First-principles data

PET-OMat-S (machine-learned potential) run on caesium hexafluoroosmate(V) (R-3), [1-100] axis strained uniaxially by -1.5% finished: volume = 19.5 Å³/atom
r²SCAN run on VCo3Ga2 (P4/mmm) finished: volume = 11.5 Å³/atom
DFT-LDA run on MgTe (F-43m), -1% biaxial strain in the (111) plane finished: volume = 32.7 Å³/atom; vs experiment: unstrained MgTe (P63mc): volume 33.00 Å³/atom (diffraction)
r²SCAN run on TiTa4 (R-3m), under biaxial strain of -3.6% in the (0001) plane finished: volume = 17.2 Å³/atom
HSE run on EuAgSeF (P4/nmm), [110] axis strained uniaxially by +3% finished: volume = 20.4 Å³/atom; vs experiment: unstrained EuAgSeF (P4/nmm): volume 19.89 Å³/atom (293 K, diffraction)
PET-OMat-S (machine-learned potential) run on MoSi (Cmcm) finished: volume = 14.2 Å³/atom
PET-OMat-S (machine-learned potential) run on ordered SnS0.75Se0.25 (Pmmm) finished: volume = 25.7 Å³/atom
r²SCAN run on monoclinic AlNbO4 (C2/m), -1% biaxial strain in the (001) plane finished: volume = 11.6 Å³/atom
GGA-PBEsol run on Rh6CuNiAl4 (I4/mmm) finished: volume = 12.9 Å³/atom
rev-vdW-DF2 run on NiCuSb2 (P-3m1), under biaxial strain of +1% in the (11-20) plane finished: volume = 19.4 Å³/atom; vs experiment: unstrained NiCuSb2 (P-3m1): volume 18.26 Å³/atom (diffraction)
GAM run on TaIr2Cu (Immm) finished: volume = 14.7 Å³/atom
GGA-PBEsol run on ordered Ga0.75Al0.25N (R3m), [11-20] axis strained uniaxially by +0.8% finished: volume = 11.2 Å³/atom
vdW-DF-cx run on TlMgZnBO3Br2 (R3) finished: volume = 23.4 Å³/atom
r²SCAN run on Na2CaGeCl6 (R3), under biaxial strain of -1.5% in the (0001) plane finished: volume = 25.4 Å³/atom
GGA-PBEsol run on InGa5AlSb7 (R3m) finished: volume = 29.5 Å³/atom
DFT-LDA run on Au5Pt3 (P4/mmm) finished: volume = 15.9 Å³/atom